Calculated properties

compound, symmetry, case, theory, result, experiment
BaRh2B2C, I4/mmm, -, r2SCAN meta-GGA, volume 14 Å³ per atom, -
Hf3Co4Si4, Immm, spin-unpolarized, r2SCAN meta-GGA, density 9.78 g/cm³; cohesive energy 5.88 eV/atom; states at Fermi level 0.696 per eV per atom, -
CaFeVO5, P-1, -, r2SCAN meta-GGA, density 3.87 g/cm³; energy above competing phases 29 meV/atom; cohesive energy 5.77 eV/atom, -
MgCN2, R-3m, -, GGA-PBE, magnetic moment 0.0 μB per atom, -
α-cristobalite GeO2, -, -, HSE06 hybrid DFT, computed band gap 5.5 eV, "GeO2 (rutile, P42/mnm): band gap 4.68 eV"
VNiSi, Pnma, -, r2SCAN meta-GGA, shear modulus 99 GPa; Young's modulus 248 GPa, -
Ba2ScOsO6, Cmcm, -, r2SCAN meta-GGA, volume 14 Å³ per atom, -
BaZrO3, Imma, -, HSE06 hybrid DFT, computed band gap 4.7 eV, "BaZrO3 (Pm-3m): band gap 5.1 eV (powder, UV-vis diffuse reflectance)"